Computed values

SiO2 (#82); DFT (PBE); lattice constant a 8.823 Å; lattice constant c 5.069 Å; density 2.023 g/cm³ [experimental value: SiO2 (phase not stated): density 2.65 g/cm³ (crystalline)]
ordered PbS0.5Se0.25Te0.25 (#156); HSE06 hybrid DFT; theoretical smallest direct gap 1.607 eV
Ge2SbAsTe5 (P3m1), -0.75% biaxial strain in the (0001) plane; GLLB-SC; theoretical smallest direct gap 0.394 eV
defect chalcopyrite HgGa2Se4 (I-4), +2% biaxial strain in the (001) plane; DFT (PBEsol); volume 26 Å³/atom
Ga2SSeTe, sheet; DFT-LDA (remark: doubtful); work function 5.5 eV
orthorhombic MgSiN2, at the lattice parameters of MnSiN2; HSE03; theoretical smallest direct gap 5.861 eV [experimental value: MgSiN2 (Pna21): smallest direct gap 6.35 eV (film, optical transmittance)]
TlYOSe (#25), under biaxial strain of +1.6% in the (010) plane, other dimensions fixed; DFT (PBE) (remark: doubtful); shortest distance from Tl to its first shell of neighbours 3.026 Å; longest distance from Tl to its first shell of neighbours 3.041 Å
PbCsF2I (#47); RPBE; volume 34 Å³/atom